## molysite (FeCl3), 2D form, 1-layer slab
r²SCAN+rVV10 results
remark: not the ground state
largest single-site spin moment (m_max): 3.997 μ_B

## Hf3VO8 (C222, #21)
LDA results
largest single-site spin moment (m_max): 0.927 μ_B

## Cr2I2ClBr3, 2D form
HSE06 results
largest single-site spin moment (m_max): 3.100 μ_B

## MnBi2Se2Te2 (R-3m, #166)
LDA (VWN) results
largest single-site spin moment (m_max): 4.201 μ_B

## ilmenite-type MnSnO3 (R-3, #148)
PBE results
largest single-site spin moment (m_max): 4.052 μ_B

## GeCrTe3 (R-3, #148)
LDA+U results
largest single-site spin moment (m_max): 3.450 μ_B
experiment: ordered moment 3 μB (layered van der Waals crystal, ferromagnetic, single crystal, for Cr, 10 K, magnetization)

## ordered SnS1.75Se0.25 (Pm, #6), substitutional nitrogen impurity at the sulfur site (N_{S}) (site 7 of 7), 1 of 14 replaced
PBE+D3 results
largest single-site spin moment (m_max): 0.868 μ_B

## ordered AlSe0.75S0.25 (P3m1, #156), substitutional iron impurity at the aluminum site (Fe_{Al}) (site 2 of 4), 1 of 16 replaced
LAK results
largest single-site spin moment (m_max): 3.660 μ_B

## Sr6Mg11AlSb12 (P31m)
PBEsol results
remark: doubtful
largest single-site spin moment (m_max): 0.005 μ_B

## Sc3Hf2ZrFeTe2 (Amm2, #38)
PBE results
remark: doubtful
largest single-site spin moment (m_max): 0.411 μ_B

## MoCoSi (F-43m)
PBE results
largest single-site spin moment (m_max): 0.446 μ_B

## (11-20)-oriented NaCrSe2 surface (R-3m, #166), thickness t = 3.8 Å
PBE results
largest single-site spin moment (m_max): 2.812 μ_B

## alpha-LiH2N, substitutional carbon impurity at the nitrogen site (C_{N}), doped with 25% carbon
r2SCAN results
remark: doubtful: two programs disagree under PBEsol
largest single-site spin moment (m_max): 0.417 μ_B

## TiVP4O14 (P1)
PBE results
largest single-site spin moment (m_max): 0.786 μ_B

## Ni2PdAu (Pmm2, #25)
PBE results
largest single-site spin moment (m_max): 0.700 μ_B

## MgZnV2F10 (C2, #5)
LDA+U results
largest single-site spin moment (m_max): 1.858 μ_B
ΔE_mix vs. C2/c MgVF5 and C2/c ZnVF5: -0.315 meV atom⁻¹